Simulation summary

With DFT (PBE), we obtain for Na2SrGeS4 [No. 161] a formation energy from the elements of -1.2 eV/atom.

Calculations on HoAu2 [No. 139] with PBE0 yield a lattice parameter a of 3.701 angstrom and a c of 8.991 angstrom. Measurements on HoAu2 (I4/mmm) find a = 3.677, c = 8.94 Å (MoSi2 type).

Calculations on 7M-calcium pyrotantalate with DFT (PBE) yield a calculated smallest direct gap of 3.40 eV.

Calculations on wurtzite-stannite copper cadmium germanium sulfide [No. 31] with DFT (PBEsol) yield a calculated smallest direct gap of 0.44 eV. Experiment gives Cu2CdGeS4 (Pmn21) a band gap of 2.05 eV (orthorhombic wurtzite-like, quoted from earlier experiment).